Simulation summary

We ran HSE06 on zincite (ZnO) (under biaxial strain of -1.2% in the (10-10) plane) and found that its cell length c is 5.173 Å, its density is 5.678 g/cc, its average nearest-neighbor distance ⟨d<sub>NN</sub>⟩ is 1.976 Å, its minimum first-shell coordination distance d<sub>min</sub> of O is 1.976 Å, its longest O–X distance (X = first-shell neighbor) is 1.985 Å and its ε<sub>⊥</sub> (normal to the (10-10) plane) is 1.295 %. In experiments on unstrained ZnO (P63mc), a = 3.25, c = 5.2 Å. In experiments on unstrained ZnO (wurtzite, P63mc), the density is 5.67 g/cm³ (300 K).
When NpSn3 [P4/mmm] (+1% biaxial strain in the (100) plane) is calculated with PBEsol, the cell length c is 4.579 Å, the density is 10.23 g/cc, the average nearest-neighbor distance ⟨d<sub>NN</sub>⟩ is 3.224 Å, the minimum first-shell coordination distance d<sub>min</sub> of Np is 3.224 Å, the longest Np–X distance (X = first-shell neighbor) is 3.257 Å and the ε<sub>⊥</sub> (normal to the (100) plane) is -0.999 %.
When LaYO<sub>3</sub> [R-3] (under biaxial strain of +0.75% in the (11-20) plane) is calculated with HSE06, the cell length c is 15.66 Å, the density is 5.690 g/cc, the average nearest-neighbor distance ⟨d<sub>NN</sub>⟩ is 2.279 Å, the minimum first-shell coordination distance d<sub>min</sub> of Y is 2.255 Å, the longest Y–X distance (X = first-shell neighbor) is 2.341 Å and the ε<sub>⊥</sub> (normal to the (11-20) plane) is -0.681 %.
When Y<sub>5</sub>LiIn<sub>4</sub> [P4/mmm] (uniaxially strained by +2.4% along [100]) is calculated with r2SCAN, the cell length c is 18.96 Å, the density is 5.742 g/cc, the average nearest-neighbor distance ⟨d<sub>NN</sub>⟩ is 3.233 Å, the minimum first-shell coordination distance d<sub>min</sub> of In is 3.211 Å, the longest In–X distance (X = first-shell neighbor) is 3.869 Å and the mean transverse normal strain is -0.931 %.
When CaNi<sub>3</sub>Si<sub>2</sub> [P6/mmm] (under biaxial strain of +1% in the (10-10) plane) is calculated with r2SCAN, the cell length c is 3.607 Å, the density is 5.393 g/cc, the average nearest-neighbor distance ⟨d<sub>NN</sub>⟩ is 2.443 Å, the minimum first-shell coordination distance d<sub>min</sub> of Ni is 2.329 Å, the longest Ni–X distance (X = first-shell neighbor) is 2.615 Å and the ε<sub>⊥</sub> (normal to the (10-10) plane) is -0.834 %.
We ran r2SCAN on TaNb6Co6 [R-3m] (-0.75% biaxial strain in the (10-10) plane) and found that its cell length c is 25.64 Å, its density is 9.997 g/cc, its average nearest-neighbor distance ⟨d<sub>NN</sub>⟩ is 2.513 Å, its minimum first-shell coordination distance d<sub>min</sub> of Ta is 2.486 Å, its longest Ta–X distance (X = first-shell neighbor) is 2.490 Å and its ε<sub>⊥</sub> (normal to the (10-10) plane) is 0.549 %.
We ran r2SCAN on In<sub>4</sub>C<sub>3</sub> [R-3m] (uniaxially strained by +1.5% along [11-20]) and found that its cell length c is 29.25 Å, its density is 6.870 g/cc, its average nearest-neighbor distance ⟨d<sub>NN</sub>⟩ is 2.236 Å, its minimum first-shell coordination distance d<sub>min</sub> of C is 2.197 Å, its longest C–X distance (X = first-shell neighbor) is 2.474 Å and its mean transverse normal strain is -0.439 %.
We ran r2SCAN on PdF<sub>3</sub> [R-3c] (under biaxial strain of +1.2% in the (10-10) plane) and found that its cell length c is 14.40 Å, its density is 5.146 g/cc, its average nearest-neighbor distance ⟨d<sub>NN</sub>⟩ is 2.009 Å, its minimum first-shell coordination distance d<sub>min</sub> of Pd is 2.009 Å, its longest Pd–X distance (X = first-shell neighbor) is 2.017 Å and its ε<sub>⊥</sub> (normal to the (10-10) plane) is -1.389 %. Experimentally, unstrained PdF3 (DO12, R-3c) has c = 14.22 Å.
We ran r2SCAN on Pt<sub>3</sub>CuNiAl<sub>3</sub> [I4mm] (under biaxial strain of +2% in the (100) plane) and found that its cell length c is 14.80 Å, its density is 11.43 g/cc, its average nearest-neighbor distance ⟨d<sub>NN</sub>⟩ is 2.531 Å, its minimum first-shell coordination distance d<sub>min</sub> of Ni is 2.534 Å, its longest Ni–X distance (X = first-shell neighbor) is 2.890 Å and its ε<sub>⊥</sub> (normal to the (100) plane) is -1.591 %.
We ran r2SCAN on BaPbTi<sub>2</sub>O<sub>6</sub> [Amm2] (remark: doubtful) and found that its cell length c is 8.321 Å.
We ran r2SCAN on Hf<sub>2</sub>Ni<sub>2</sub>Au [P4/mbm] (under biaxial strain of -2% in the (100) plane) and found that its cell length c is 3.202 Å, its density is 14.40 g/cc, its average nearest-neighbor distance ⟨d<sub>NN</sub>⟩ is 2.546 Å, its minimum first-shell coordination distance d<sub>min</sub> of Au is 2.704 Å, its longest Au–X distance (X = first-shell neighbor) is 3.202 Å and its ε<sub>⊥</sub> (normal to the (100) plane) is 1.817 %.
When LaPtGaN [P4/nmm] (+2.4% uniaxial strain along [100]) is calculated with r2SCAN, the cell length c is 8.903 Å, the density is 9.762 g/cc, the average nearest-neighbor distance ⟨d<sub>NN</sub>⟩ is 2.170 Å, the minimum first-shell coordination distance d<sub>min</sub> of Ga is 1.931 Å, the longest Ga–X distance (X = first-shell neighbor) is 1.931 Å and the mean transverse normal strain is -0.858 %.
When chalcopyrite CuInS2 [I-42d] (+2% uniaxial strain along [100]) is calculated with PBEsol, the cell length c is 10.96 Å, the density is 4.826 g/cc, the average nearest-neighbor distance ⟨d<sub>NN</sub>⟩ is 2.337 Å, the minimum first-shell coordination distance d<sub>min</sub> of Cu is 2.286 Å, the longest Cu–X distance (X = first-shell neighbor) is 2.288 Å and the mean transverse normal strain is -0.791 %. Experimentally, unstrained CuInS2 (I-42d) has a = 5.523, c = 11.12 Å. Experimentally, unstrained CuInS2 (chalcopyrite, I-42d) has a density of 4.75 g/cm³.
We ran HSE06 on Ru<sub>2</sub>Ge<sub>3</sub> [R-3c] (under biaxial strain of +1% in the (10-10) plane) and found that its cell length c is 18.97 Å, its density is 8.257 g/cc, its average nearest-neighbor distance ⟨d<sub>NN</sub>⟩ is 2.405 Å, its minimum first-shell coordination distance d<sub>min</sub> of Ge is 2.403 Å, its longest Ge–X distance (X = first-shell neighbor) is 2.517 Å and its ε<sub>⊥</sub> (normal to the (10-10) plane) is -0.965 %. In experiments on unstrained Ru2Ge3 (orthorhombic, Pbcn), the density is 9.23 g/cm³.
We ran HSE06+D3 on LuHI<sub>2</sub> [P6<sub>3</sub>/mmc] (uniaxially strained by +0.8% along [11-20]) (remark: doubtful: the cell may not be fully relaxed) and found that its cell length c is 15.75 Å, its density is 6.795 g/cc and its mean transverse normal strain is -0.159 %.
We ran r2SCAN on In<sub>6</sub>GaBi [P4/mmm] (under biaxial strain of -1.5% in the (100) plane) and found that its cell length c is 8.796 Å, its density is 7.666 g/cc, its average nearest-neighbor distance ⟨d<sub>NN</sub>⟩ is 3.204 Å, its minimum first-shell coordination distance d<sub>min</sub> of Ga is 3.144 Å, its longest Ga–X distance (X = first-shell neighbor) is 3.453 Å and its ε<sub>⊥</sub> (normal to the (100) plane) is 2.750 %.
When YPdAl5 [P4/mmm] (+1% uniaxial strain along [100]) is calculated with r2SCAN, the cell length c is 6.859 Å, the density is 4.273 g/cc, the average nearest-neighbor distance ⟨d<sub>NN</sub>⟩ is 2.680 Å, the minimum first-shell coordination distance d<sub>min</sub> of Y is 2.974 Å, the longest Y–X distance (X = first-shell neighbor) is 3.059 Å and the mean transverse normal strain is -0.150 %.
When Zr<sub>5</sub>Se<sub>4</sub> [I4/m] (uniaxially strained by +1% along [110]) is calculated with r2SCAN, the cell length c is 3.654 Å, the density is 6.386 g/cc, the average nearest-neighbor distance ⟨d<sub>NN</sub>⟩ is 2.776 Å, the minimum first-shell coordination distance d<sub>min</sub> of Se is 2.758 Å, the longest Se–X distance (X = first-shell neighbor) is 2.888 Å and the mean transverse normal strain is -0.328 %.
When HfMo<sub>2</sub>O<sub>8</sub> [P-3m1] is calculated with HSE06+D3 (remark: doubtful: two programs disagree under rVV10), the cell length c is 6.120 Å.
We ran HSE06 on Ba<sub>2</sub>CdF<sub>6</sub> [I4/mmm] (remark: doubtful: two programs disagree under PBEsol) and found that its cell length c is 15.83 Å.
We ran r2SCAN+D3(BJ) on C<sub>6</sub>H<sub>10</sub>N<sub>2</sub>O<sub>4</sub> [Ibam] (remark: doubtful: two programs disagree under rVV10) and found that its cell length c is 6.768 Å. As measured, it has a = 8.251, b = 12.409, c = 7.026 Å (single crystal, 293 K, single-crystal X-ray diffraction, on the paper's own axes).
We ran r2SCAN+D3(BJ) on CO<sub>2</sub> [C2/c] (at p = 1.5 GPa) (remark: doubtful) and found that its cell length c is 4.849 Å and its change in cell volume is -12.76 %.
We ran r2SCAN on CoIn<sub>6</sub> [P4/mmm] (uniaxially strained by +2% along [100]) and found that its cell length c is 8.054 Å, its density is 7.627 g/cc, its average nearest-neighbor distance ⟨d<sub>NN</sub>⟩ is 2.831 Å, its minimum first-shell coordination distance d<sub>min</sub> of In is 2.676 Å, its longest In–X distance (X = first-shell neighbor) is 3.418 Å and its mean transverse normal strain is -0.655 %.
When Co4NiCu3 [R-3m] (-0.5% biaxial strain in the (10-10) plane) is calculated with PBEsol, the cell length c is 12.07 Å, the density is 9.437 g/cc, the average nearest-neighbor distance ⟨d<sub>NN</sub>⟩ is 2.463 Å, the minimum first-shell coordination distance d<sub>min</sub> of Co is 2.463 Å, the longest Co–X distance (X = first-shell neighbor) is 2.480 Å and the ε<sub>⊥</sub> (normal to the (10-10) plane) is 0.437 %.